DFT results

Within r²SCAN, Cd2HgZnS4 (P3m1) is found to have a CBM effective mass of 0.13 m₀.

Ge<sub>2</sub>SbAuTe<sub>5</sub> (P3m1) (biaxially strained by -2% in the (0001) plane) was studied in rev-vdW-DF2, where its lattice constant a equals 4.160 Å, its c-axis lattice parameter equals 16.36 Å, its D<sub>calc</sub> equals 7.464 g/cm^3, its average nearest-neighbor distance equals 2.924 Å, its shortest Ge nearest-neighbour distance equals 2.923 Å and its longest Ge–neighbour distance in the first coordination sphere equals 2.998 Å.

RuNi3GeSi3 (Pm) was studied in SevenNet-l3i5 (machine-learned potential), where its lowest optical-branch frequency at the BZ center (negative for an imaginary mode) equals 126.6 1/cm.

Within GGA-PBEsol, Sc<sub>2</sub>Pd<sub>3</sub>Al<sub>3</sub> (P-4m2) (biaxially strained by +0.75% in the (001) plane) is found to have an average volume per atom of 16.2 Å³/atom.

Within SCAN, KCuMnS<sub>2</sub> (I-4m2) is found to have a magnetic moment per atom of 1.00 μ_B/atom.

perovskite cesium calcium chloride (biaxially strained by -3% in the (110) plane) was studied in r2SCAN+rVV10, where its strain energy per atom equals 10.53 meV per atom and its average in-plane normal stress (+ tensile, − compressive) equals -1.914 GPa.

β-tungsten disilicide was studied in GGA-PBEsol, where its enthalpy of formation equals -0.40 eV per atom. In the lab, WSi2 (MoSi2-type, C11b, I4/mmm) shows a formation enthalpy of -0.318 eV/atom (298 K).

Within PET-OMAD-S (machine-learned potential), PbGeCSi (P3m1) (-3.6% biaxial strain in the (0001) plane) is found to have a strain energy per atom of 30.25 meV per atom and an average in-plane normal stress (+ tensile, − compressive) of -7.185 GPa.

BaCuF<sub>4</sub> (Cmc2<sub>1</sub>) was studied in PBE+U, where its highest spin magnetic moment among all atomic sites equals 0.835 Bohr magnetons.

TiSiP<sub>2</sub>I<sub>2</sub> (Pm) was studied in r2SCAN+D3(BJ), where its DOS within ~0.2 eV of E<sub>F</sub> equals 0.241 states/eV per atom.

InGaO3 (I4/mcm) was studied in PET-OMat-S (machine-learned potential), where its average volume per atom equals 11.3 Å³/atom. Experimentally, InGaO3 (P63/mmc) has a volume of 11.42 Å³/atom (diffraction).

Within PET-OMat-S (machine-learned potential), ordered In<sub>0.5</sub>Al<sub>0.5</sub>P<sub>0.5</sub>Sb<sub>0.5</sub> (Pmm2) (at a pressure of 1 GPa) is found to have an average volume per atom of 22.1 Å³/atom.

FeCo<sub>6</sub> (R-3m) (biaxially strained by -0.75% in the (0001) plane) was studied in GGA-PBEsol, where its magnetic moment per atom equals 1.69 μ_B/atom.

Co<sub>2</sub>IrSi<sub>6</sub> (I4/mmm) (in the unit cell of Co<sub>2</sub>NiSi<sub>6</sub>) was studied in GGA-PBE, where its DOS within ~0.2 eV of E<sub>F</sub> equals 0.292 states/eV per atom.

Within MACE-MPA-0 (machine-learned potential), cupric oxide (P4<sub>2</sub>/mmc) ([110]–[001] shear strain: +4.5%) is found to have a strain energy per atom of 1.087 meV per atom and a tangential stress of 0.680 GPa.

Within PET-OMat-S (machine-learned potential), GaIn<sub>6</sub>P<sub>7</sub> (R3m) (biaxially strained by -0.8% in the (0001) plane) is found to have an average volume per atom of 25.4 Å³/atom.

Within GGA-PBEsol, Ta<sub>2</sub>NbN<sub>3</sub> (P3) is found to have an average volume per atom of 11.2 Å³/atom.

Within MACE-MPA-0 (machine-learned potential), Ru<sub>2</sub>CoNi (R-3m) (biaxially strained by -2.4% in the (11-20) plane) is found to have an average volume per atom of 12.2 Å³/atom.

Within r²SCAN, rock-salt barium selenide (Fm-3m) is found to have a computed smallest valence-to-conduction band gap at the same k-point of 2.566 eV. Experimentally, it has a smallest direct gap of 3.66 eV (NaCl type, single crystal, 2 K, direct gap at X point).

ordered CdS<sub>0.75</sub>Se<sub>0.25</sub> (P3m1) was studied in GGA-PBEsol (remark: doubtful), where its one-third of the trace of the high-frequency dielectric tensor equals 6.918 and its polarization-averaged long-wavelength refractive index equals 2.630. Experiment gives CdS0.75Se0.25 (alloy, P63mc) a refractive index of 2.32 (film, transmission).

ordered In<sub>0.5</sub>Ga<sub>0.5</sub>P<sub>0.25</sub>As<sub>0.75</sub> (Pm) was studied in GGA-PBEsol (remark: doubtful: the gap is so narrow that the bands may be crossed or inverted), where its computed E<sub>gap</sub> equals 0.06 eV.

Within GGA-PBEsol, RbCuTiN<sub>2</sub> (P-4m2) is found to have an enthalpy of formation of -0.65 eV per atom.

HoFe10Si2 (Immm, no. 71) was studied in GGA-PBE, where its enthalpy of formation equals -0.25 eV per atom.

Within B3PW91, Al4P2AsSb (P-42m) (-2.4% uniaxial strain along [110]) is found to have a computed E<sub>gap</sub> of 1.49 eV.

Within r²SCAN, ordered WGe<sub>0.5</sub>Si<sub>1.5</sub> (P2/m) is found to have a DOS within ~0.4 eV of E<sub>F</sub> of 0.123 states/eV per atom.

Lu<sub>4</sub>AlNbO<sub>10</sub> (Cc) was studied in GGA-PBE, where its shortest Nb nearest-neighbour distance equals 1.837 Å and its longest Nb–neighbour distance in the first coordination sphere equals 1.866 Å.

Within PET-OMAD-S+D3(BJ) (machine-learned potential), ordered In<sub>0.25</sub>Ga<sub>0.75</sub>Se<sub>0.25</sub>S<sub>0.75</sub> (P3m1) is found to have a bulk modulus K of 40 GPa.

La2GeMoN4 (P-6m2) was studied in PET-MAD-S 1.6 (machine-learned potential), where its lowest optical-branch frequency at the BZ center (negative for an imaginary mode) equals -38.26 1/cm.

Within GGA-PBEsol, ordered Na<sub>0.5</sub>Li<sub>0.5</sub>FeF<sub>3</sub> (Amm2) (uniaxial strain ∥ [100]: +1%) is found to have a lattice constant a of 7.474 Å, a cell parameter along the b axis of 2.825 Å, a c-axis lattice parameter of 10.14 Å, a D<sub>calc</sub> of 3.964 g/cm^3, an average nearest-neighbor distance of 2.075 Å and a shortest F nearest-neighbour distance of 2.028 Å.

A freestanding sheet of WSSe (strained +3% along both in-plane axes) was studied in Stillinger-Weber (force field), where its strain energy per atom equals 23.87 meV per atom and its mean in-plane 2D stress (positive = tensile) equals 4.005 N/m.

Within PET-OMat-S (machine-learned potential), wurtzite BeTe (P63mc) (-1.5% biaxial strain in the (0001) plane) is found to have an average volume per atom of 22.2 Å³/atom.

Within LDA, La<sub>2</sub>GaScO<sub>6</sub> (P4/mmm) (at a pressure of 20 GPa) is found to have an average volume per atom of 11.0 Å³/atom.